First-principles data

[r²SCAN] rhombohedral BiFeO3 (space group R3c), -1% biaxial strain in the (11-20) plane: total magnetic moment per atom = 0.00 μB/atom; vs lab value: BiFeO3 (perovskite): saturation moment per atom 0.01 μB (in a saturating field, 5 K, weak ferromagnetism of canted antiferromagnet, epitaxial film, SQUID magnetometry)
[LDA] Ti2CoPd2Si4 (space group P-3m1), -0.8% uniaxial strain along [11-20]: mean atomic volume = 14.8 Å³/atom
[HSE06] Mg2Mn4Se4TeS (space group Cm) (remark: doubtful): conduction-band effective mass = 0.89 m_0
[HSE06] Bi2Si2O7 (space group C2/m): heat of formation = -2.16 eV atom⁻¹
[LDA] Pt2PdMn3 (space group P3m1) (remark: not the ground state): total magnetic moment per atom = 1.86 μB/atom
[MS-PBEl] Ba3Cr2O8 (space group R-3m), +2.25% biaxial strain in the (10-10) plane (remark: doubtful: the cells may differ in a second way, such as a distortion that only some of them made, so their differences needn't come from the stated change): max. atomic spin moment m_s = 0.896 μ_B
[MACE-MPA-0+D3(BJ) (machine-learned potential)] Bi3SbS2Te4 (space group R3m), -3.6% biaxial strain in the (0001) plane: energy relative to the unstrained structure = 16.10 meV atom⁻¹, mean in-plane normal stress in the tension-positive convention = -2.394 GPa
[SevenNet-0 (machine-learned potential)] Pb2HfO4 (space group I4/mmm): mean atomic volume = 15.9 Å³/atom
[rVV10] n-butane (C4H10): mean atomic volume = 7.5 Å³/atom
[r2SCAN+D3(BJ)] Zr3S4Te2 (space group P3m1), at 4.5 GPa: density of states within about 0.2 eV of the Fermi energy = 0.231 states/eV per atom
[DD-r2SCANH] MgGeN2 (space group R-3m), +0.5% uniaxial strain along [1-100]: calculated bandgap = 4.38 eV; vs lab value: MgGeN2 (Pna21): band gap 4.28 eV (film, optical transmittance)
[SOGGA11] Sr2Fe3O5 (space group Cmmm), spins alternating (001) planes: total magnetic moment per atom = 0.00 μB/atom
[HISS] TiRhCoPb (space group F-43m) (remark: not the ground state): C44 = 80.80 GPa, max. atomic spin moment m_s = 1.884 μ_B, Poisson's ratio from the Hill-averaged bulk and shear moduli = 0.352, polycrystalline longitudinal elastic wave velocity v_l = 4.689 km/s, polycrystalline shear wave velocity = 2.240 km/s, Θ_D (elastic) = 300.1 K
[HSE06+D3(BJ)] AgF2 (space group Immm), +4.5% biaxial strain in the (010) plane: calculated bandgap = 0.00 eV; vs lab value: unstrained AgF2 (alpha-AgF2, Pbca): band gap 2.2 eV (ceramic, spectroscopic ellipsometry)
[r²SCAN] Cs3KAg2As2 (space group Pm), on the lattice of Cs3KAg2P2: polycrystalline shear wave velocity = 1.334 km/s, Θ_D (elastic) = 138.2 K
[PBEsol] Co7Al (space group Fm-3m), +2.25% biaxial strain in the (001) plane: total magnetic moment per atom = 1.22 μB/atom